First-principles data

Crystal & Space group & Functional & Volume [Å³ per atom] & measured \\
\hline
zinc-blende ZnS & F-43m, #216 & optB86b-vdW & 19.7 & volume 19.84 Å³/atom (diffraction) \\
NbCo$_3$ & P6$_3$mc, #186 & PBEsol & 11.8 & - \\